When CuAu-ordered AISe is calculated with r2SCAN+D3(BJ)-ATM, the calculated Eg^dir is 0.205 eV. Experimentally, AgInSe2 (I-42d) has a band gap of 1.2 eV (powder, optical band gap). When HfSn2S6 (R-3) is calculated with HSE06+D3, the calculated Eg^dir is 1.994 eV. We ran DFT-PBEsol on Ge5S2Se2Te (R3m) (remark: doubtful: it relaxed to a cell whose proportions differ from the given one's by over 8%) and found that its calculated Eg^dir is 0.324 eV. When ZrSe3 (P21/m) (-1.5% biaxial strain in the (001) plane) is calculated with r2SCAN+D3(BJ), the calculated Eg^dir is 0.718 eV. When GeSi3 (Cmcm) (-2.25% biaxial strain in the (001) plane, other dimensions held) is calculated with DFT-HSE06, the calculated Eg^dir is 0.921 eV. When Pb5SSe2Te2 (I4mm) is calculated with HSE12, the calculated Eg^dir is 1.015 eV. We ran DFT (LDA) on thallous hexafluorophosphate (R-3) (on the lattice of TlAsF6) and found that its calculated Eg^dir is 6.071 eV. When ScInY2N4 (Cm) is calculated with PBE0, the calculated Eg^dir is 3.022 eV. When γ-Si3N4 (Fd-3m) (+1.8% shear strain between [001] and [110]) is calculated with HISS, the calculated Eg^dir is 5.355 eV. Experimentally, unstrained Si3N4 (γ, spinel, Fd-3m) has a band gap of 5.05 eV. When CaLu2SnO6 (R3) is calculated with DFT-HSE06, the calculated Eg^dir is 5.166 eV. When BeZn3S4 (P-43m) is calculated with HSEsol, the calculated Eg^dir is 3.884 eV. When K2NiF4-type calcium orthosilicate (+2.4% uniaxial strain along [110], other dimensions held) is calculated with DFT-HSE06, the calculated Eg^dir is 6.916 eV. We ran DFT (LDA) on Ga3BiSe4Te2 (Cm) (on the lattice of BiSb3Se4Te2) (remark: doubtful: the gap is so narrow that the bands may be crossed or inverted) and found that its calculated Eg^dir is 0.148 eV. We ran DFT-r2SCAN on LiZn2InSe4 (I-42m) and found that its calculated Eg^dir is 1.959 eV. When carborundum (P-6m2) (at 1 GPa) is calculated with r2SCAN+rVV10, the calculated Eg^dir is 2.178 eV. Experimentally, SiC (3C, F-43m) at ambient pressure has a smallest direct gap of 6.0 eV (298 K). When MgHg2Te3 (I-4m2) (on the lattice of CdHg2Te3) is calculated with DFT-r2SCAN, the calculated Eg^dir is 0.446 eV. We ran RS-DDH on SrGeP2O8 (C2/m) (-0.5% uniaxial strain along [010]) and found that its calculated Eg^dir is 8.464 eV. We ran GW (G₀W₀@HSE06) on B3 magnesium selenide (+1.5% biaxial strain in the (111) plane) and found that its calculated Eg^dir is 4.431 eV. Measurements on unstrained MgSe (zincblende, F-43m) find a band gap of 4.0 eV. When PbCdSe2 (P-4m2) is calculated with DFT-HSE06, the calculated Eg^dir is 1.580 eV. When AgIrS2 (P-3m1) is calculated with DFT-HSE06, the calculated Eg^dir is 1.654 eV and the mh* (harmonic average over directions) is 0.425 m_e. When Mg2AlNbO6 (R3) is calculated with DFT-HSE06, the calculated Eg^dir is 5.514 eV. When Ga3AlP2As2 (Fmm2) (+1.8% shear strain between [010] and [001]) is calculated with DD-RSH-CAM, the calculated Eg^dir is 2.044 eV. When Ga5Al3P5As3 (P3m1) (on the lattice of In5Al3P5As3) is calculated with DFT-PBEsol, the calculated Eg^dir is 0.414 eV. When MgCd5S6 (P3m1) is calculated with DD-r2SCANH, the calculated Eg^dir is 3.015 eV.